DFT results

* orthorhombic Ru₃W (Imm2, no. 44), -3% [001] uniaxial strain: r2SCAN DOS within ~0.2 eV of EF 0.772 states/eV per atom, mean carrier speed at the Fermi energy 4.948 10⁵ m/s, ΔE vs. the undeformed cell 18.89 meV atom⁻¹, uniaxial stress (tension positive) -14.17 GPa
* orthorhombic ScGe₃ (Cmcm, no. 63): r2SCAN DOS within ~0.2 eV of EF 0.320 states/eV per atom
* cubic PdSe₂: PBEsol DOS within ~0.4 eV of EF 0.565 states/eV per atom
* kyanite (Al₂SiO₅), uniaxial ε_[100] = -2.4%, ε⊥ = 0: PBEsol CBM effective mass 0.41 m_0
* rhombohedral In₂YNaI₆ (R3, no. 146): PET-OMat-S (machine-learned potential) ΔEf -1.14 eV per atom
* PbZn4Se5 (I-4m2): r2SCAN CBM effective mass 0.52 m_0
* monoclinic C₂₉H₂₃OP (Cc, no. 9), external pressure of 0.5 GPa: rVV10 lattice constant a 15.47 Å, length of lattice vector b 9.486 Å, lattice parameter c 14.91 Å, ρ 1.333 g/cm3, average nearest-neighbor distance 1.150 Å, distance from phosphorus to the closest atom in its first coordination shell 1.513 Å; vs lab value: C29H23OP (Cc): a = 15.88, b = 9.954, c = 15.133 Å (single crystal, 273 K, single-crystal X-ray diffraction, on the paper's own axes)
* tetragonal PtIrNi₆ (P4/mmm, no. 123), at the lattice parameters of Rh₆IrPt: TM net spin moment 0.79 μB per atom
* Cu3Au-type InPt₃, -0.8% [110] uniaxial strain: OFR2 DOS within ~0.2 eV of EF 0.739 states/eV per atom, mean carrier speed at the Fermi energy 4.045 10⁵ m/s, ΔE vs. the undeformed cell 0.677 meV atom⁻¹, uniaxial stress (tension positive) -1.781 GPa
* Nb11Ru (Immm): r2SCAN distance from niobium to the furthest atom in its first coordination sphere 3.356 Å
* hexagonal HfO (P6̄2m, no. 189), -2% [112̄0] uniaxial strain: PBEsol DOS within ~0.2 eV of EF 0.029 states/eV per atom, ΔE vs. the undeformed cell 4.969 meV atom⁻¹, uniaxial stress (tension positive) -6.503 GPa
* Ti2NbVSi4 (Pmmm), -4.5% biaxial strain in the (010) plane: r2SCAN theoretical energy gap 0.00 eV
* rhombohedral SnPb₄Se₅ (R3̄m, no. 166), external pressure of 4.5 GPa: r2SCAN (remark: doubtful: the gap is so narrow that the bands may be crossed or inverted) theoretical lowest direct bandgap 0.138 eV
* MnCoC2 (Pm): optPBE-vdW volume per atom 8.3 Å^3/atom
* tetragonal AuPd₁₂Ge₃ (P4/mmm, no. 123): PBEsol optical reflectance for 589 nm light 64.62 %, 589 nm refractive index 3.193, extinction coefficient at 589 nm 4.303, 193 nm refractive index 1.331, extinction coefficient at 193 nm 1.710
* orthorhombic Ga₂Co₃Ge (Cmmm, no. 65), ferromagnetic configuration: r2SCAN DOS within ~0.4 eV of EF 0.365 states/eV per atom, spin polarisation near the Fermi level 25.58 %, maximum spin magnetic moment on a single atom 0.733 μ_B